DFT results

Ca2ErO6Ta [P21/c] / HSE06 (remark: 4f levels left out) / calculated band gap: 5.74 eV
C2I2O2Os [Pbca] / HSE06 / calculated band gap: 3.12 eV
CdO13Sn5Zr [C2/m] / HSE06 / calculated band gap: 2.94 eV
NdO3Rh [P21/m] / HSE06 (remark: 4f levels left out) / calculated band gap: 2.45 eV
Lu3GaN [Pm-3m] / r2SCAN / calculated band gap: 0.00 eV
Hf5Ti2N8 [Cmmm] / r2SCAN / calculated band gap: 0.00 eV
AsBaLaMgO6 [P42/mmc] / HSE06 / calculated band gap: 4.62 eV
B2O4Sn [Pbcn] / HSE06 / calculated band gap: 3.34 eV
GeMo3O8 [P63mc] / HSE06 / calculated band gap: 3.14 eV
KMo3Se3 [P63/m] / r²SCAN+rVV10 / calculated band gap: 0.00 eV
B4MoOs [Pnma] / r2SCAN / calculated band gap: 0.00 eV
Be13C5N2 [Pnma] / GW (G₀W₀@r²SCAN) / calculated band gap: 2.67 eV
Cu3VO4 [I-42m] / r²SCANh / calculated band gap: 1.33 eV [experiment: optical gap 1.17 eV (roughly, at an unstated temperature, by diffuse reflectance, on a powder)]
MgCdSb4SiBr8 [Cm] / HSE06 / calculated band gap: 1.34 eV
LaMo2O8Tl [I-4] / HSE06 / calculated band gap: 3.34 eV
AsCo2NiTe2 [Cmcm] / r2SCAN / calculated band gap: 0.00 eV
AcBi12Sc11O36 [P1] / HSE06 / calculated band gap: 3.41 eV
BeO4Sr3 [R-3c] / HSE06 / calculated band gap: 4.84 eV
FO2Ta [P-6m2] / r2SCAN / calculated band gap: 3.39 eV [experiment: FO2Ta (Pm-3m): optical gap 4.1 eV (powder, diffuse reflectance)]
Lu5O18PbY6 [P1] / HSE06 / calculated band gap: 2.25 eV
Cs2F3O3Tc [P3m1] / HSE06 / calculated band gap: 4.70 eV
CmC2 [Cmcm] / r2SCAN / calculated band gap: 0.00 eV
Rh2Ru [R-3m] / r2SCAN / calculated band gap: 0.00 eV
As2Se3 [P21/c] / HSE06+D3 / calculated band gap: 1.69 eV [experiment: band gap 1.8 eV]
wurtzite-stannite Cu2MgS4Si / HSE06 / calculated band gap: 3.07 eV [experiment: band gap 3.2 eV (powder, UV/Vis/NIR diffuse reflectance)]
Al4C2SSe [I-4] / G0W0 with spin-orbit coupling / calculated band gap: 2.69 eV
NSbThZn [P4/nmm] / HSE06 / calculated band gap: 0.42 eV
Be2O3Zn [Cmc21] / HSE06 / calculated band gap: 5.81 eV
O16ReTc3Tl2 [P1] / HSE06 / calculated band gap: 1.80 eV
Al4Ni3Ru3Te2 [P-4m2] / HSE06 / calculated band gap: 0.00 eV
Ge2O6Ti [P42/mnm] / an optimally tuned hybrid with spin-orbit coupling / calculated band gap: 3.80 eV
Mg4Se3Te [P3m1] / HSE06 / calculated band gap: 2.57 eV